Calculated properties

FePdAl2(110) surface (P4/mmm), film 4.1 angstroms in thickness | AM05 | work function: 4.26 eV
Ca5MgS6 (C2/m), neutral calcium vacancy (VCa) (site 1 of 3), 36-atom supercell | PBEsol (remark: doubtful: the moment doesn't fit the electron count, so bands are partly filled on this k-mesh) | total spin magnetic moment of the cell: 0.688 μB | maximum local spin moment: 0.094 μB
PtPd3Ag2 (P21/m) | PBEsol | average volume per atom: 15.2 Å^3/atom
Nb5Cu(110) surface (P4/mmm), film 9.3 angstroms in thickness | r²SCAN | nearest-neighbor distance averaged over all atoms: 2.724 Å | film thickness t from the outermost nuclear positions: 7.086 Å | minimum distance between any two atoms: 2.702 Å
delafossite ScCuO2(11-20) surface (R-3m), film 8.0 angstroms in thickness | vdW-DF3-opt2 | theoretical minimum vertical band gap: 2.276 eV; vs measured: bulk ScCuO2 (3-layer polytype, R-3m): optical gap 3.88 eV (powder, UV-vis absorption spectra)
Y5SnSe4 (I4/m) | HSE06 | theoretical E_g: 0.00 eV
CaGa2O4 (Fd-3m), calcium-site sodium (NaCa), substitution level 1/4 | LDA (remark: doubtful: it includes the strain energy of another functional's geometry) | substitution energy E_sub: 4.86 eV
TaRu3Al2 (P4/mmm), Zr substituting for Ta, 1 in 4 | PBEsol | density of states within about 0.4 eV of the Fermi energy: 0.474 states/eV per atom
ordered In0.2Ga0.8P0.8Sb0.2(100) surface (Imm2), film 4.0 angstroms in thickness | HSE06 | nearest-neighbor distance averaged over all atoms: 2.350 Å | film thickness t from the outermost nuclear positions: 3.227 Å | minimum distance between any two atoms: 2.288 Å
IrPt8(110) surface (I4/mmm), film 5.9 angstroms in thickness | r2SCAN+SOC (remark: doubtful: it includes the strain energy of another functional's geometry) | γ_surf: 1.98 J/m²
ordered Sc0.25Ga0.25Al0.5N (Cmmm) | r²SCAN | lattice parameter along the a axis: 5.956 Å | unit-cell edge length b: 8.425 Å | length of lattice vector c: 3.002 Å
Hg2Zn3Se4Te (R3m), (010) surface, 6.3 Å film | MS-B86bl | EA: 4.02 eV
Y2Au2Pb (P42/mnm), (100) surface, 4.0 Å film | r²SCAN | nearest-neighbor distance averaged over all atoms: 2.978 Å | film thickness t from the outermost nuclear positions: 2.990 Å | minimum distance between any two atoms: 2.952 Å
Ta2NbO6 (P42/mnm), neutral tantalum vacancy (VTa), 36-atom supercell | WC | density of states within about 0.4 eV of the Fermi energy: 0.278 states/eV per atom
Ge7C5 (Cm), Mn substituting for Ge (site 5 of 7), 1 in 21 | r²SCAN | density of states within about 0.4 eV of the Fermi energy: 0.157 states/eV per atom | spin polarisation of the electronic states near the Fermi level: 12.15 % | total spin magnetic moment of the cell: 4.045 μB | maximum local spin moment: 3.293 μB
Ni8Sn2Sb(001) surface (Immm), film 10.9 angstroms in thickness | r²SCAN | nearest-neighbor distance averaged over all atoms: 2.507 Å | film thickness t from the outermost nuclear positions: 9.168 Å | minimum distance between any two atoms: 2.478 Å
Bi5Sb7(010) surface (Cm), film 6.6 angstroms in thickness | HSE06 | theoretical minimum vertical band gap: 0.734 eV
Ta2TiSi3C6 (P3m1) | PBEsol | density of states within about 0.4 eV of the Fermi energy: 0.310 states/eV per atom
ordered Sn0.5Ge0.5Se0.5Te0.5 (Cc) | MACE-MPA-0 (machine-learned potential) | average volume per atom: 28.9 Å^3/atom
RuBi2 (Pnnm) | PBEsol+DMFT | maximum dynamically screened moment of a d shell in the paramagnetic state: 0.094 μB | largest instantaneous d-electron local moment: 1.438 μB | quasiparticle mass enhancement 1/Z: 1.145
ordered MoS0.25Se0.75Te (P1), neutral molybdenum vacancy (VMo) (next to 2 S, 2 Se and 2 Te), 24 atoms per supercell, pure elements as reference | rev-vdW-DF2 (remark: doubtful: it includes the strain energy of another functional's geometry) | formation energy: 4.01 eV
kotulskite (PdTe) (P63/mmc), V substituting for Pd, 1 in 16 | HSE06 | total spin magnetic moment of the cell: 3.038 μB | maximum local spin moment: 2.635 μB
MnCuGa (P-6m2), (11-20) surface, 8.1 Å film | HSEsol | density of states within about 0.2 eV of the Fermi energy: 0.312 states/eV per atom | spin polarisation of the electronic states near the Fermi level: -29.66 % | maximum local spin moment: 4.179 μB
La2O (P4/mmm), neutral H interstitial, 24-atom cell | r²SCAN | largest displacement of a host atom: 0.077 Å